Calculated properties

1. zinc-blende BeTe: DFT (LDA) volume per atom 21.6 A^3/atom
2. SrCa2F6 (P-31m), +1.6% (0001) biaxial strain: DFT-PBEsol lowest zone-center optical phonon frequency (negative if imaginary) 66.99 cm⁻¹
3. YSc4GaN6 (P-3m1), on the lattice of YSc4InN6: r²SCAN0 theoretical band-gap energy 2.25 eV
4. Ti3AuRh2 (P4/mmm): DFT-HSE06 (remark: doubtful) volume per atom 15.6 A^3/atom
5. NaLi2LaP2 (P-3m1): DFT-r2SCAN effective mass of electrons 0.49 m0
6. Sc2O2S (P-3m1): DFT-PBEsol effective mass of electrons 0.78 m0
7. Ag2InSnSb2 (R3m), -0.75% uniaxial strain parallel to [0001]: DFT-PBEsol electronic DOS in a window of about ±0.2 eV centered on the Fermi energy 0.416 states/eV per atom, E_strained − E_unstrained 0.013 meV per atom, σ_uniaxial (tensile > 0) -0.076 GPa
8. LaYGaSn (Amm2): DFT-r2SCAN formation enthalpy -0.82 eV atom⁻¹
9. Ni5Al3 (Cmmm): HSE12s volume per atom 11.2 A^3/atom
10. β-Ga2O3 (C2/m), +1.2% biaxial strain in the (100) plane: TM theoretical band-gap energy 2.37 eV [experimental value: unstrained Ga2O3 (beta, monoclinic, C2/m): band gap = 4.6 eV (powder, 300 K, diffuse reflectance)]
11. ZnGe4O9 (C2): MACE-MPA-0 (machine-learned potential) (remark: without LO-TO splitting) top zone-centre optical mode 870 cm⁻¹
12. Mg3ZnSe4 (Amm2), +2% (010) biaxial strain: DD-r²SCANH theoretical band-gap energy 3.80 eV
13. Cd5Se3Te2 (Immm): WC electronic DOS in a window of about ±0.2 eV centered on the Fermi energy 0.259 states/eV per atom
14. Sb2Se2Te (R3m), -1.2% uniaxial strain along [1-100]: r²SCAN+D3(BJ) average transverse strain 0.394 %
15. Ta4AlGe (I422): DFT-PBEsol incompressibility 204 GPa
16. InAlP2 (I-42d), +1.5% (001) biaxial strain: LAK theoretical band-gap energy 2.23 eV [experimental value: Al0.5In0.5P (alloy, F-43m): smallest direct gap = 2.69 eV (film, 5 K)]
17. Cd3Nb2O8 (C2/m): r²SCAN+D3(BJ)-ATM ε∞ (isotropic average) 3.932, mean long-wavelength refractive index 1.983
18. AuAsTe4 (C2/m), under an applied pressure of 3 GPa: DFT-r2SCAN electronic DOS in a window of about ±0.2 eV centered on the Fermi energy 0.452 states/eV per atom
19. InGa6P5As2 (R3m): DFT-r2SCAN (remark: without LO-TO splitting) top zone-centre optical mode 382 cm⁻¹
20. γ-Si3N4 (Fd-3m): DFT-HSE06 unit-cell edge length a 7.711 Å, calculated density 4.064 g/cm³, average nearest-neighbor distance 1.799 Å, shortest bond length from Si to its first coordination sphere 1.769 Å, longest Si bond length in the first coordination shell 1.872 Å [experimental value: a = 7.8 Å (γ, powder, X-ray diffraction), density = 4 g/cm³ (cubic spinel, X-ray density, X-ray diffraction)]
21. Lu4S (R-3m), lattice fixed to that of Sc4S: DFT-PBEsol electronic DOS in a window of about ±0.2 eV centered on the Fermi energy 0.856 states/eV per atom
22. Na2KAt3 (P-3m1): DFT-r2SCAN formation enthalpy -1.57 eV atom⁻¹
23. RbNa2TeF (P4/mmm): DFT-PBEsol Debye temperature ΘD from the average sound velocity 222.1 K
24. V4AuC2P (P-6m2): DFT-r2SCAN basal-plane resistivity due to electron-phonon scattering at 300 K 48.78 uOhm cm, phonon resistivity ρph parallel to c at T = 300 K 44.55 uOhm cm, e-ph coupling constant 0.578, 300 K electron mean free path 2.983 nm
25. Rb4H4TeS3 (Cm): DFT-r2SCAN lowest zone-center optical phonon frequency (negative if imaginary) 31.63 cm⁻¹
26. half-Heusler YPdSb, -1.2% (001) biaxial strain: PBEsol on HSE06 bands+SOC electron mobility (directional average, 300 K) 134.5 cm2/V·s, electron mobility (strain-plane average, 300 K) 111.5 cm2/V·s, electron mobility μe normal to the strain plane at 300 K 180.6 cm2/V·s, μp at 300 K (isotropic average) 1486 cm2/V·s, hole mobility at 300 K averaged over directions in the strained plane 1466 cm2/V·s, hole mobility μh normal to the plane of strain at 300 K 1526 cm2/V·s
27. Mg2Hg2S3Se (R3m), -2% (11-20) biaxial strain: DFT-HSE06 strain component in the direction normal to (11-20) 1.941 %
28. Hf2TaCu (P4/mmm): optPBE-vdW formation enthalpy -0.03 eV atom⁻¹
29. InB4PSb4 (I-4): DFT-PBEsol volume per atom 18.7 A^3/atom
30. ZnAlPS (R3m): DFT-r2SCAN formation enthalpy -0.88 eV atom⁻¹
31. YNbN2 (R-3m): PET-OMAD-S (machine-learned potential) volume per atom 12.0 A^3/atom
32. Ca2Pd4SiGeAs2 (Amm2): DFT-r2SCAN lowest zone-center optical phonon frequency (negative if imaginary) 77.32 cm⁻¹